{"compound": "FeSi-type CrSi", "method": "MS1", "density of states N(E) averaged over approximately EF ± 0.2 eV [states/eV per atom]": 0.883}
{"compound": "Cu3GeS4", "space_group": "I-42m", "experimental value": "Cu3GeS4 (C2/c): volume = 28.57 Å³/atom (296 K, diffraction)", "method": "PBEsol", "atomic volume [Å3/atom]": 18}
{"compound": "YRh4CuGa2", "space_group": "No. 123", "method": "PET-OMAD-S (machine-learned potential)", "formation enthalpy [eV per atom]": -0.6}
{"compound": "Na3TaS4", "space_group": "P-43m", "method": "PET-MAD-S 1.6 (machine-learned potential)", "atomic volume [Å3/atom]": 41}
{"compound": "LaAgSeS", "space_group": "P3m1", "method": "SevenNet-0 (machine-learned potential)", "atomic volume [Å3/atom]": 28}
{"compound": "NaZnSb", "space_group": "No. 186", "method": "PET-OMat-S (machine-learned potential)", "bulk modulus B0 [GPa]": 41}
{"compound": "NaN3", "space_group": "No. 140", "method": "HSE06", "calculated energy gap [eV]": 4.9}
{"compound": "LaAuO2", "space_group": "No. 166", "system": "under 8 GPa pressure", "method": "r²SCAN", "lowest q = 0 optical phonon frequency ν_opt (minus sign if imaginary) [cm-1]": 83.17, "average high-frequency dielectric constant": 4.968, "n∞ (orientational average)": 2.229, "Δn (ne − no)": -0.064}
{"compound": "NbPdS2", "space_group": "No. 187", "method": "PET-OMat-S (machine-learned potential)", "GH [GPa]": 34.10, "polycrystalline Young's modulus (Hill) [GPa]": 91.46, "elastic constant C11 [GPa]": 114.9, "elastic constant C12 [GPa]": 47.70, "elastic constant C13 [GPa]": 75.44, "elastic constant C33 [GPa]": 368.6}
{"compound": "MgSbO3", "space_group": "No. 148", "system": "at the lattice parameters of MgBiO3", "method": "HSE06", "calculated energy gap [eV]": 2.5}
{"compound": "LaYTl2S4", "space_group": "No. 10", "method": "LDA", "hole effective mass (harmonic mean over directions) [m₀]": 0.311}
{"compound": "Sr2CdO3", "space_group": "No. 44", "system": "+1.6% biaxial strain parallel to (001)", "method": "SevenNet-l3i5 (machine-learned potential)", "atomic volume [Å3/atom]": 17}